Simulation summary

| compound | symmetry | case | theory | remark | result | expt. |
|---|---|---|---|---|---|---|
| Sr2GaSbO6 | P4/mbm | - | vdW-DF-cx | doubtful: it includes the strain energy of another functional's geometry | enthalpy of formation -2.38 eV/atom | - |
| RuFeBr6 | - | two-dimensional crystal, both in-plane lattice constants changed by +0.8% | PBEsol | doubtful | average nearest-neighbor distance 2.477 Å; vertical height h between the lowest and highest atoms 2.821 Å; shortest Br–X distance (X in the first shell) 2.471 Å; maximum first-shell Br–neighbour separation r_max 2.520 Å | - |
| cubic ordered BaZr0.5Ti0.5O3 | Fm-3m | - | LDA | - | atomic volume 13.2 Å³/atom | - |
| B11 TiCu | - | +1% biaxial strain parallel to (100) | EAM (force field) | - | energy difference ΔE with respect to the unstrained lattice 0.411 meV atom⁻¹; average in-plane normal stress (+ tensile, − compressive) 0.499 GPa | - |
| half-Heusler YNiBi | F-43m | +1.5% biaxial strain parallel to (001) | PBE | - | atomic volume 23.2 Å³/atom | - |
| LuTaO4 | P-4m2 | at 3 GPa | HSE06@PBE | - | computed band-gap energy 4.51 eV | - |
| InGaAlAs3 | P3m1 | - | MACE-MPA-0 (machine-learned potential) | - | C44 22.54 GPa; ν (Hill average) 0.313; empirically estimated Vickers hardness 3.993 GPa; longitudinal sound velocity vl (polycrystalline) 4.525 km/s; transverse sound velocity vt of the polycrystalline aggregate 2.359 km/s; Debye characteristic temperature from elastic data 267.3 K | - |
| cubic BaSrZrSnO6 | F-43m | - | SevenNet-0 (machine-learned potential) | - | atomic volume 14.7 Å³/atom | - |
| monoclinic Ga7P4As3 | Cm | - | PBEsol | - | volumetric mass density 4.694 g/cm3; average nearest-neighbor distance 2.374 Å; lattice parameter a 17.04 Å; lattice parameter b 3.914 Å; unit-cell parameter c 9.573 Å; angle β between the conventional lattice vectors a and c 112.0 deg | - |
| orthorhombic MnCoNi2 | Pmmm | - | PBEsol | - | density of states within about 0.4 eV of the Fermi energy 1.228 states/eV per atom; largest local magnetic moment (spin contribution) 2.801 μ_B | - |
| Mg2Zn3O5 | Cm | - | PBE | doubtful | directionally averaged hole effective mass (harmonic mean) 0.763 m₀ | - |
| wurtzite CdS | P63mc | -2.4% biaxial strain in the (11-20) plane | PBEsol | doubtful | average ε∞ 6.258; directionally averaged long-wavelength refractive index 2.502 | unstrained CdS (P63mc): refractive index 2.6 (single crystal, at luminescence light); unstrained CdS (wurtzite, P63mc): electronic permittivity 5.2 (298 K) |
| rhombohedral ordered LiTa0.5Nb0.5O3 | R-3 | - | r²SCAN | doubtful | directionally averaged hole effective mass (harmonic mean) 1.700 m₀ | - |
| orthorhombic ferric vanadate (FeVO4) | Cmmm | - | MACE-MPA-0 (machine-learned potential) | not the ground state | atomic volume 10.5 Å³/atom | FeVO4 (Cmcm): volume 11.86 Å³/atom (diffraction) |
| orthorhombic Ba2SrZr3O9 | Amm2 | - | r²SCAN | doubtful | directionally averaged hole effective mass (harmonic mean) 1.310 m₀ | - |
| alpha′-FeCo | - | - | PBE | - | density of states within about 0.2 eV of the Fermi energy 0.592 states/eV per atom; average band velocity magnitude at EF 4.477 10⁵ m/s; spin polarization near the Fermi level -49.38 %; largest local magnetic moment (spin contribution) 2.821 μ_B | ordered moment 2.9 μB (for Fe, ordered alloy, neutron diffraction and magnetometer) |
| rhombohedral ordered Mg0.5Zn0.5O | R-3m | ordered, space group R-3m, 50% unlike pairs | rigid-ion Morse (force field) | - | E − E(R-3m order, 25% unlike pairs) -0.236 meV atom⁻¹ | - |
| rhombohedral iron palladium (FePd) | R-3m | external pressure of 3 GPa | PBEsol | - | lattice parameter a 2.662 Å; unit-cell parameter c 12.84 Å; volumetric mass density 10.26 g/cm3; average nearest-neighbor distance 2.634 Å; average distance from the Fe site to its 12 nearest neighbors 2.648 Å | - |
| cubic Pb2AlBiO6 | Fm-3m | - | r²SCAN | - | atomic volume 12.8 Å³/atom | - |
| rhombohedral Zn5Sn | R32 | external pressure of 5 GPa | PBE | - | volumetric change -7.975 % | - |
| monoclinic ordered In0.5Al0.5Se | Cm | uniaxially strained by -1% along [100] | PBE+D3(BJ) | - | lattice parameter a 11.25 Å; lattice parameter b 3.943 Å; unit-cell parameter c 13.85 Å; volumetric mass density 5.175 g/cm3; average nearest-neighbor distance 2.559 Å; shortest In–X distance (X in the first shell) 2.658 Å | - |
| B4 magnesia | - | +3% biaxial strain parallel to (11-20) | PBE | - | computed band-gap energy 3.31 eV | unstrained MgO (Fm-3m): band gap 7.6 eV |
| cubic ScTiCo4 | F-43m | lattice parameters set to ScZrCo4 values | WC | - | computed band-gap energy 0.00 eV | - |
| hexagonal NbAl5 | P6322 | uniaxially strained by +0.8% along [0001] | PET-MAD-S 1.6 (machine-learned potential) | - | atomic volume 16.0 Å³/atom | - |
| AlB2-type chromium diboride | - | external pressure of 4 GPa | PBE | - | net spin moment 0.36 μB/atom | - |
| orthorhombic VWN2 | Pmm2 | (001) in-plane biaxial strain of +2.4%, no out-of-plane cell relaxation | WC | - | computed band-gap energy 0.00 eV | - |
| ZrTaSi4 | P2 | - | PBEsol+SOC | - | density of states within about 0.4 eV of the Fermi energy 0.260 states/eV per atom | - |
| rhombohedral PbZnTe2 | R-3m | - | PBEsol | without LO-TO splitting | highest optical phonon frequency at Γ 119 1/cm | - |
| indium(III) antimonide-IV | Cmcm | +1.6% [001] uniaxial strain, lateral dimensions fixed | PBE | - | density of states within about 0.4 eV of the Fermi energy 0.374 states/eV per atom | - |
| LuB6 | Pm-3m | - | revTPSS | - | atomic volume 9.2 Å³/atom | - |
| tetragonal La2FeAlO6 | P4/mmm | - | PET-OMat-S (machine-learned potential) | - | G_VRH 108.9 GPa; Young's modulus (Voigt–Reuss–Hill average) 254.5 GPa; C11 254.0 GPa; C12 65.34 GPa; C13 60.74 GPa; C33 270.6 GPa | - |
| LiSr3IrO6 | R-3c | +1% biaxial strain in the (0001) plane, other dimensions held | PBE | - | net spin moment 0.18 μB/atom | - |